Calculated properties

interface of Ga0.625In0.375N with Al0.875In0.125N grown on Mg0.125Zn0.875O(0001) | HSE06 with spin–orbit coupling (remark: this method failed a lab check: barrier for holes) | VBO (Ga0.625In0.375N relative to Al0.875In0.125N): 0.725 eV
interface of InAs with Al0.875Ga0.125As0.9375Sb0.0625 grown on InP(001) | HSE06 with spin–orbit coupling | CBO (Al0.875Ga0.125As0.9375Sb0.0625 relative to InAs): 0.853 eV | VBO (InAs relative to Al0.875Ga0.125As0.9375Sb0.0625): 0.376 eV | theoretical E_g(InAs): 0.319 eV | theoretical E_g(Al0.875Ga0.125As0.9375Sb0.0625): 1.55 eV
CdCl2(0001) on WSe2(0001) | r2SCAN+rVV10 | interface separation energy: 0.230 J/m² | shortest nearest-neighbor distance across the interface: 3.57 Å | interface dipole barrier: -0.0259 eV
Hf2Os3Ge [R-3m] | r2SCAN | epitaxial strain on 4H-SiC(0001) at the optimal symmetry-conserving lattice match: 0.5 % | minimal coincident interface area (MCIA) with 4H-SiC(0001) at 2% tolerance: 25 Å² | epitaxial strain on 4H-SiC(0001) at the optimal symmetry-conserving simple lattice match: 0.5 % | ε_misfit on 4H-SiC(0001) (best simple lattice match): 0.5 %
PbMg2O4 [P4122] | r2SCAN | average volume per atom: 12.2 Å³ per atom
2H-ZnS | r2SCAN | shear elastic modulus: 35 GPa | Young's modulus: 92 GPa; vs lab value: shear modulus 33.3 GPa (single crystal), Young's modulus 87.3 GPa (single crystal)
Hf2ZrO3 [P-62m] | HSE06 | theoretical E_gap: 0.18 eV
MgF2(100) on Y2SiO5(20-1), coincidence cell 2 | r2SCAN+rVV10 | interface separation energy: 1.04 J/m² | shortest nearest-neighbor distance across the interface: 1.85 Å | interface dipole barrier: 0.907 eV
LiFeSi2O6 [P43] | r2SCAN+U | maximum magnetic moment on an individual atom: 3.82 Bohr magnetons | μ_0M_s: 0.00 T | magnetic energy difference ΔE = E_other − E_FM (lowest-energy other order): -5 meV per magnetic atom
PtCoO2(01-12) on Ta2C(01-11) | r2SCAN+rVV10 | interface separation energy: 3.19 J/m² | shortest nearest-neighbor distance across the interface: 2.00 Å | Φ(PtCoO2) − Φ(Ta2C): 0.422 eV
Fm-3m MgS(100) on I41/a AgTcO4(001) | r2SCAN+rVV10 | interface separation energy: 0.912 J/m² | shortest nearest-neighbor distance across the interface: 2.09 Å | interface dipole barrier: -0.368 eV
P-3m1 MgCl2(0001) on Fm-3m Cs2PtCl6(111) | r2SCAN+rVV10 | interface separation energy: 0.211 J/m² | shortest nearest-neighbor distance across the interface: 3.71 Å | interface dipole barrier: 0.0231 eV
interface of Ga0.6875In0.3125As with In0.25Al0.75As0.5625P0.4375 grown on In0.25Al0.75As(001) | HSE06 with spin–orbit coupling | CBO (In0.25Al0.75As0.5625P0.4375 relative to Ga0.6875In0.3125As): 0.529 eV | VBO (Ga0.6875In0.3125As relative to In0.25Al0.75As0.5625P0.4375): 0.532 eV | theoretical E_g(Ga0.6875In0.3125As): 0.801 eV | theoretical E_g(In0.25Al0.75As0.5625P0.4375): 1.86 eV
BaF2(110) deposited on tetragonal GeO2(110) | r2SCAN+rVV10 with HSE06 band edges | VBO (BaF2 relative to GeO2): -1.35 eV | CBO (BaF2 relative to GeO2): 3.74 eV
rhombohedral Al2O3(01-12) on K2PtCl4(001) | r2SCAN+rVV10 | interface separation energy: 0.354 J/m² | shortest nearest-neighbor distance across the interface: 2.51 Å | interface dipole barrier: 3.47 eV
Ca4Hf3GeO12 [P-1, No. 2], partner: Al(001) | r2SCAN+rVV10 with HSE06's edges | r2SCAN+rVV10 Schottky barrier (E_CBM − E_F) against Al(001) using HSE06 band edges: 2.27 eV | p-type Schottky barrier height with Al(001) (r2SCAN+rVV10, HSE06 band edges): 3.64 eV
Fm-3m NaBr(110) on P4/mmm K2PtCl4(001), fit 2 | r2SCAN+rVV10 | interface separation energy: 0.211 J/m² | shortest nearest-neighbor distance across the interface: 2.73 Å | interface dipole barrier: 1.72 eV
PtSb(10-11) on MgO(100), coincidence cell 2 | r2SCAN+rVV10 (remark: this method failed a lab check: work of separation) | interface separation energy: 0.879 J/m²
CaSe(100) on BaMg2Bi2(0001), coincidence cell 2 | r2SCAN+rVV10 | interface separation energy: 0.744 J/m² | shortest nearest-neighbor distance across the interface: 2.67 Å | interface dipole barrier: -0.727 eV
Bi3Se4(0001) on CdCl2(0001) | r2SCAN+rVV10 (remark: this method failed a lab check: work of separation) | interface separation energy: 0.174 J/m²
I4/mmm In(001) on P4/nmm LaOBr(001) | r2SCAN+rVV10 | shortest nearest-neighbor distance across the interface: 3.52 Å | interface dipole barrier: 0.233 eV
BP(110) with a Ga overlayer | r2SCAN with HSE06 band edges (remark: this method failed a lab check: a barrier's change between two contacts on one III–V crystal; this method failed a lab check: a barrier's change between two nitrides or other such compounds on Si or Ge) | Schottky barrier height for electrons: 1.46 eV | Schottky barrier height for holes: 0.490 eV
rhombohedral Al2O3(0001) contacted by Fe(111) | r2SCAN+rVV10 with HSE06 band edges (remark: this method failed a lab check: a barrier's change between two metals on one substrate) | Schottky barrier height for electrons: 3.45 eV | Schottky barrier height for holes: 4.74 eV
ScZrTiOs3 [P4mm] | r2SCAN | formation energy from the elements: -0.61 eV atom⁻¹
Pt(100) on SrTiO3(100), coincidence cell 4 | r2SCAN+rVV10 (remark: this method failed a lab check: work of separation) | interface separation energy: 1.53 J/m²
ErPt6Ga [P4/mmm, No. 123] | r2SCAN | shear elastic modulus: 70 GPa | Young's modulus: 190 GPa
wurtzite ZnO [P63mc] | HSE06 | theoretical E_gap: 2.53 eV; vs lab value: band gap 3.37 eV (wurtzite)
MgO(100) on CdSnAs2(100) | r2SCAN+rVV10 | interface separation energy: 0.233 J/m² | shortest nearest-neighbor distance across the interface: 2.93 Å | interface dipole barrier: -0.148 eV
Ni3InSn [R-3m, No. 166] | r2SCAN | formation energy from the elements: -0.19 eV atom⁻¹
Au(100) on ScPO4(110) | r2SCAN+rVV10 (remark: this method failed a lab check: work of separation) | interface separation energy: 0.423 J/m²
interface of β-Ga1.75Al0.25O3 with β-Ga0.5Al1.5O3 grown on β-Ga0.5Al1.5O3(010) | a dielectric-dependent hybrid with spin–orbit coupling | CBO (β-Ga0.5Al1.5O3 relative to β-Ga1.75Al0.25O3): 1.34 eV | theoretical E_g(β-Ga1.75Al0.25O3): 5.53 eV | theoretical E_g(β-Ga0.5Al1.5O3): 7.06 eV
rock-salt ZrN, (100)-oriented surface | r2SCAN | work function Φ: 2.10 eV; vs lab value: ZrN (Fm-3m): work function 3.9 eV